First-principles data

rSCAN run on cubic LaB6 (space group Pm-3m), neutral La monovacancy, 28-atom cell, B-rich growth conditions (remark: doubtful: it includes the strain energy of another functional's geometry) finished: E_form = 0.0 eV
DFT (PBE) run on GaB5N5P (space group P3m1), neutral N vacancy (site 1 of 5), 48-atom cell, from the pure elements finished: E_form = 3.2 eV
PBE+D3(BJ) run on ZrTaS4 (space group P2/m) finished: density of electronic states g(E) within roughly 0.2 eV on either side of the Fermi level = 0.341 states/eV per atom
PET-OMAD-S (machine-learned potential) run on (110) zinc-blende GaP surface (space group F-43m), 11.7 Å thick layer finished: surface energy per unit area = 0.9 J m-2 [measured: surface energy 1.9 J/m² (zinc-blende, (110) face)]
r2SCAN meta-GGA run on orthorhombic TaTiHf4Nb2Si8 (space group Cmmm) finished: mass density = 8.594 g/cm³, average nearest-neighbor distance ⟨dNN⟩ = 2.625 angstrom, lattice constant a = 7.428 angstrom, lattice parameter b = 9.318 angstrom, unit-cell edge length c = 7.556 angstrom, mean interatomic distance between titanium and its 4 nearest neighbouring atoms = 2.587 angstrom
DFT (PBE) run on anatase HfO2 (space group I41/amd), (001) surface, 5.2 Å film finished: calculated electronic band gap = 3.8 eV [measured: bulk HfO2 (phase not stated): band gap 5.65 eV (indirect)]
HSE06@PBE run on (110) zinc-blende ZnO surface, 6.4 Å thick layer finished: E_vac − E_VBM = 7.4 eV [measured: ZnO (P63mc): ionisation energy 8 eV (approximate)]
r2SCAN meta-GGA run on (11-20) alpha-GeTe surface, 8.5 Å thick layer finished: calculated electronic band gap = 0.8 eV [measured: bulk GeTe (R3m): optical gap 0.5 eV]
rev-vdW-DF2 run on (001) scheelite-type PbWO4 surface, 11.9 Å thick layer finished: E_vac − E_VBM = 7.3 eV
revPBE run on YSc2AlN4 (space group Cm), (010) surface, 7.9 Å film finished: conduction band minimum below the vacuum level = 2.3 eV
MACE-MPA-0 (machine-learned potential) run on TaMo3S8, free-standing 2D crystal (remark: doubtful: the cell and its end members may not have kept one structure) finished: mixing enthalpy ΔH_mix with respect to MoS2 and TaS2 in the same 2D structure = 11.22 meV atom⁻¹
DFT (PBE) run on monoclinic HfZrTi2Si4 (space group Pm), As substituting for Si (site 3 of 4), x_As = 25% finished: lattice constant a = 5.162 angstrom, lattice parameter b = 3.789 angstrom, unit-cell edge length c = 6.790 angstrom, average distance from the dopant site to its 9 nearest neighbors = 2.708 angstrom, volume change per atom = 2.067 %
SCAN run on cubic Mg2Si (space group Fm-3m), neutral interstitial O, 24-atom cell, Si-rich growth conditions finished: E_form = -3.4 eV
r2SCAN meta-GGA run on rhombohedral SbTiO3 (space group R3m) finished: lattice constant a = 5.777 angstrom, unit-cell edge length c = 7.101 angstrom, mass density = 5.282 g/cm³, average nearest-neighbor distance ⟨dNN⟩ = 1.978 angstrom, smallest interatomic separation = 1.965 angstrom
DFT (PBEsol) run on tetragonal GeSi5N8 (space group I-4), O substituting for N (next to 1 Ge and 2 Si), 1 out of 16 finished: substitution energy E_sub = -0.3 eV
r2SCAN meta-GGA run on β-MoB (space group Cmcm), (001) surface, 10.7 Å film finished: density of electronic states g(E) within roughly 0.2 eV on either side of the Fermi level = 0.589 states/eV per atom
DFT (PBE) run on W2MoS6, neutral Mo on the S site (next to 2 Mo and 1 W) in a sheet, supercell size: 27 atoms, reference: pure elements (remark: doubtful: it includes the strain energy of another functional's geometry) finished: E_form = 5.3 eV
PBEsol0 run on rhombohedral Bi2Te3 (space group R-3m) finished: calculated electronic band gap = 1.1 eV [measured: band gap 0.15 eV (0 K)]
r2SCAN meta-GGA run on marcasite FeS2 (space group Pnnm) finished: lattice constant a = 4.431 angstrom, lattice parameter b = 5.401 angstrom, unit-cell edge length c = 3.379 angstrom [measured: a = 4.447, b = 5.429, c = 3.385 Å (marcasite, single crystal, 160 K, Pnnm setting, single-crystal X-ray diffraction, on the paper's own axes)]
r2SCAN meta-GGA run on (11-20) hexagonal PdNi surface (space group P-6m2), 9.3 Å thick layer (remark: doubtful: it includes the strain energy of another functional's geometry) finished: surface energy per unit area = 1.6 J m-2
DFT (PBE) run on (010) monoclinic HfZrO4 surface (space group P21/m), 5.4 Å thick layer finished: calculated smallest direct gap = 3.405 eV
HSE06@PBE run on (10-10) rhombohedral BaCP2 surface (space group R-3m), 9.0 Å thick layer finished: conduction band minimum below the vacuum level = 3.4 eV
HSE06 hybrid DFT run on (11-20) trigonal In3PAsSb surface (space group P3m1), 8.7 Å thick layer finished: calculated smallest direct gap = 1.538 eV
AM05 run on trigonal Ru2Ni (space group P-3m1) finished: density of electronic states g(E) within roughly 0.2 eV on either side of the Fermi level = 1.393 states/eV per atom, average Fermi velocity = 3.641 10⁵ m/s